crystal, space group, system, experimental value, theory, V/N [A^3/atom]
GaAlLi₂SSe₃, P1, -, -, DFT-HSE06, 22.4
Co₂Ag₂In₃Sb₃, P3m1, -, -, OFR2, 20.8
ordered W₀.₅Mo₀.₅O₃, P3m1, -, -, PET-OMAD-S (machine-learned potential), 14.0
I, I4/mmm, P = 2 GPa, "I (Cmce) at ambient pressure: volume 41.15 Å³/atom (100 K, diffraction)", rev-vdW-DF2, 34.6